Simulation summary

| compound | space group | case | experimental value | method | remark | result |
|---|---|---|---|---|---|---|
| Zn<sub>3</sub>Se<sub>2</sub>S | Cc, monoclinic | F on the S site | - | r²SCAN with HSE06 band edges | - | ZPL for capture of a valence-band hole (initial charge state -1) 1.73 eV; Franck–Condon shift for hole capture at charge -1 0.72 eV; E<sub>em</sub> (radiative h⁺ capture, initial charge -1) 1.01 eV; emission FWHM at 300 K for hole capture in charge state -1 0.47 eV |
| BaHgSe2 | Pmc21 | Ba on Hg's site, site 2b at 0.5 0.14 0.51 | - | r²SCAN+rVV10 with HSE06 band edges | - | PL band width W(300 K) for electron capture by the +1 state 0.41 eV |
| ordered Mg<sub>0.25</sub>Hg<sub>0.75</sub>Te (010) | Pmn2<sub>1</sub>, orthorhombic | top layer Hg<sub>2</sub>Te<sub>2</sub>, then MgHgTe<sub>2</sub>, from the bulk band edges | - | r²SCAN+rVV10 | - | electron affinity 4.92 eV |
| AlZn<sub>2</sub>O<sub>2</sub>N | Cmc2<sub>1</sub>, orthorhombic | H at an interstitial site, under the most favorable growth conditions for the defect | - | r²SCAN with HSE06 band edges | - | formation energy at the VBM for charge state +1 -0.98 eV; formation energy at the VBM for charge state 0 2.29 eV; formation energy at the VBM for charge state -1 5.61 eV |
| 2H-tungsten diselenide | - | Mo on the W site adjacent to H at an interstitial site | - | HSE | - | transition level ε(1+/0) measured from the VBM 0.93 eV; transition level ε(1+/0) measured down from the CBM 0.52 eV |
| orthorhombic barium fluoride | Pnma, orthorhombic | F-site vacancy, 4c site (0.47, 0.25, 0.83) | - | r²SCAN with HSE06 band edges | - | emission FWHM at 300 K for hole capture in charge state 0 0.61 eV |
| AgGaTeSe | I212121 | (110) surface, ending in Se over AgGa, from the bulk band edges | - | r²SCAN+rVV10 | - | ionisation energy 5.50 eV |
| α-alumina | - | C on the Al site adjacent to Zn on the Al site | - | PBE0 | C_Al–Zn_Al(-3) has rearranged away from the named sites; the host may rearrange around C_Al–Zn_Al(-3); C_Al–Zn_Al(-6) has rearranged away from the named sites; the host may rearrange around C_Al–Zn_Al(-6); C_Al–Zn_Al(-6) may not be converged | transition level ε(3-/6-) measured from the VBM 7.08 eV |
| TiAl2 | I41/amd | - | TiAl2 (Cmmm): volume 16.09 Å³/atom (diffraction) | r²SCAN | - | volume 15.7 Å3/atom |
| ferroelectric lithium tantalate | R3c, rhombohedral | antisite Ta on the Li sublattice | - | HSE | - | transition level ε(4+/2+) measured from the VBM 4.36 eV; transition level ε(4+/2+) measured down from the CBM 1.04 eV |
| In<sub>2</sub>Ba<sub>7</sub>Se<sub>6</sub>F<sub>8</sub> (001) | C2/m, monoclinic | top layer a half-occupied layer of BaF<sub>2</sub>, then Ba, from the bulk band edges | - | r²SCAN | - | electron affinity 2.62 eV |
| stannite SnBeCu<sub>2</sub>S<sub>4</sub> | - | - | - | r²SCAN with HSE06 band edges | - | Fermi-level limit for hole doping measured upward from the top of the valence band -0.01 eV; n-type pinning energy below the conduction band minimum 0.40 eV |
| V<sub>5</sub>SiC<sub>2</sub> (001) | I4/mcm, tetragonal | top layer a half-occupied layer of Si, then 2 V | - | r²SCAN | - | work function φ 4.76 eV |
| Sc4Pd3Ga | R-3m | neutral Ga vacancy, Ga-rich | - | r²SCAN | - | formation energy before relaxation 2.19 eV; change in total magnetization 0.0 Bohr magnetons |
| WMoSe2S2 | P-6m2 | W vacancy | - | r²SCAN+rVV10 with HSE06 band edges | further charges may be stable | number of unpaired electrons per defect of charge -1 1 |
| Na<sub>3</sub>SbO<sub>3</sub> | I-43m, cubic | Cr on the Sb site | - | r²SCAN with HSE06 band edges | - | PL band width W(300 K) for electron capture by the +1 state 0.68 eV |
| normal spinel magnesium indium sulfide | - | antisite In on the S sublattice | - | r²SCAN with HSE06 band edges | - | number of unpaired electrons per defect of charge +3 0.00; number of unpaired electrons per defect of charge +1 0.00; number of unpaired electrons per defect of charge -2 1 |
| Al<sub>4</sub>BaSb<sub>2</sub>O<sub>12</sub> (101) | I4/m, tetragonal | top layer Al, then 2 O | - | r²SCAN | - | surface energy γ 1.72 J m-2 |
| C<sub>4</sub>H<sub>6</sub>O<sub>7</sub>Sr (001) | P2<sub>1</sub>, monoclinic | top layer H (out of HO), then a half-occupied layer of O, H, Sr, a half-occupied layer of O, O (out of HO) and O, from the bulk band edges | - | HSE | - | ionisation energy 6.63 eV |
| alpha-neodymium metaborate | - | N on the O site, 8f site at (0.11, 0.11, 0.71), most favorable growth conditions for the defect | - | r²SCAN with HSE06 band edges | - | formation energy at the VBM for charge state +3 0.95 eV; formation energy at the VBM for charge state +2 0.51 eV; formation energy at the VBM for charge state 0 2.56 eV; formation energy at the VBM for charge state -1 5.21 eV |
| MnInCr4S8 | F-43m | (110) surface, ending in half a plane of S over Cr, half a plane of S and MnInCr2S4 | - | r²SCAN | - | work function φ 5.57 eV |
| SnAu<sub>3</sub>P<sub>7</sub> (010) | P2<sub>1</sub>/m, monoclinic | top layer AuSnP, then Au | - | r²SCAN | - | work function φ 4.56 eV |
| CaAlO<sub>4</sub>B | Ccc2, orthorhombic | antisite Al on the B sublattice | - | r²SCAN with HSE06 band edges | - | PL band width W(300 K) for electron capture by the +1 state 0.79 eV |
| rhombohedral chromium(III) sulfide | - | - | - | r²SCAN | - | volume 17.2 Å3/atom |
| LiEu<sub>4</sub>C<sub>3</sub>N<sub>6</sub>I<sub>3</sub> (11-21) | P6<sub>3</sub>/mmc, hexagonal | top layer N, then Eu<sub>2</sub>I and, on the other side, top layer N, then I | - | r²SCAN | - | avg. surface energy γ<sub>s</sub> 0.58 J m-2; half the trace of the mean surface stress tensor (tensile positive) 0.0 N/m |
| PdGeSeS2 | C2/m | F on S's site, site 4i at 0.13 0 0.96 | - | r²SCAN+rVV10 with HSE06 band edges | - | number of unpaired electrons per defect of charge +1 0.00; number of unpaired electrons per defect of charge 0 1; number of unpaired electrons per defect of charge -1 0.00 |
| Ca<sub>5</sub>Si<sub>2</sub>O<sub>11</sub>C | P2<sub>1</sub>/c, monoclinic | N on the O site, 4e Wyckoff site, (x, y, z) = (0.26, 0.7, 0.21) | - | r²SCAN with HSE06 band edges | further charges may be stable | PL band width W(300 K) for electron capture by the 0 state 0.88 eV |
| Heusler SnNi<sub>2</sub>Mg (110) | - | top layer SnNi2Mg, then SnNi2Mg | - | r²SCAN | - | tensile surface stress τ averaged over in-plane directions 2.3 N/m |
| ordered Mg<sub>0.25</sub>Hg<sub>0.75</sub>Se (100) | P-43m, cubic | top layer a half-occupied layer of Hg, then 2 Se, from the bulk band edges | - | r²SCAN+rVV10 | - | electron affinity 5.36 eV |
| CuAg<sub>3</sub>O<sub>2</sub> (11-20) | R-3m, rhombohedral | top layer a half-occupied layer of Ag, then AgCuO<sub>2</sub>, from the bulk band edges | - | HSE | - | ionisation energy 4.84 eV |
| VCu<sub>2</sub>RbS<sub>4</sub> | Ama2, orthorhombic | F on the S site, crystallographic site 4b, atomic coordinates (0.25, 0.3, 0.51) | - | r²SCAN with HSE06 band edges | further charges may be stable | PL band width W(300 K) for electron capture by the +1 state 0.31 eV |
| monoclinic hafnium oxide | - | Sr on the Hf site adjacent to an O-site vacancy | - | HSE | the host may rearrange around Sr_Hf–v_O(+2); a lower state of Sr_Hf–v_O(+2) may be missing; shallow levels aren't counted | highest stable q 2 e |